Simulation summary

| Formula | Space group | System | experiment | Functional | Remark | Result |
|---|---|---|---|---|---|---|
| Co2Cu3Pd3 | Pmmm | 1 + 1 superlattice | - | r2SCAN | - | average nearest-neighbor distance around Pd (CN = 12) 2.653 Å |
| InB2 | P6/mmm | - | - | r2SCAN | - | bulk modulus B_0 115 GPa |
| YGaGe | P2/m | 1 + 1 superlattice | - | v2-sregTM | - | theoretical band gap E_g 0.00 eV |
| AlB2-type MgB2 | P6/mmm | - | volume = 9.68 Å³/atom (diffraction) | HSE06 | - | atomic volume 9.5 A^3/atom |
| Ca2MoSeO8 | I-4, tetragonal | 1:1 superlattice | - | PBEsol | doubtful | CBM effective mass 5.54 m0 |
| Ti4Sn2CP | P-3m1, trigonal | 1:1 superlattice | - | r2SCAN | - | heat of formation -0.80 eV atom⁻¹ |
| CdHgOTe | I2_12_12_1, orthorhombic | 1:1 superlattice | - | optB86b-vdW | doubtful: it includes the strain energy of another functional's geometry | heat of formation -0.41 eV atom⁻¹ |
| Y2Co3Ru3Ni4 | P6/mmm | 1 + 1 superlattice | - | PET-OMat-S (machine-learned potential) | - | bulk modulus B_0 152 GPa |
| BSe | - | sheet, two layers, parallel, Se over B | - | r²SCAN+D3(BJ) | - | ionization potential (IP) 5.58 eV |
| Ta2MoWN2 (tantalum molybdenum tungsten nitride) | P2_1/m, monoclinic | 2:2 superlattice | - | PBEsol | - | heat of formation -0.88 eV atom⁻¹ |
| YSi3 (yttrium silicide) | Cmcm, orthorhombic | - | - | N12 | - | heat of formation -0.51 eV atom⁻¹ |
| intermetallic ScTiCuAl3 | P-6m2, hexagonal | 2:2 superlattice | - | OFR2 | - | heat of formation -0.39 eV atom⁻¹ |
| intermetallic FeCoPt2Ni2 | P-6m2, hexagonal | 1:1 superlattice | - | r2SCAN | - | net magnetic moment μ 1.24 Bohr magnetons per atom |
| CrRuFeGa | F-43m | - | - | PBEsol | - | net magnetic moment μ 0.26 Bohr magnetons per atom |
| fcc nickel | - | - | ordered moment = 0.6 μB (for Ni, reduced to saturation at 0 K) | LDA (VWN) | - | mean density of states in a window of roughly ±0.4 eV centred on E_F 1.543 states/eV per atom; DOS spin polarization near E_F -64.72 %; largest single-site spin moment (m_max) 0.660 Bohr magnetons |
| ordered AlP0.5Sb0.5 | R-3m, rhombohedral | - | - | PBEsol | - | atomic volume 19.3 A^3/atom |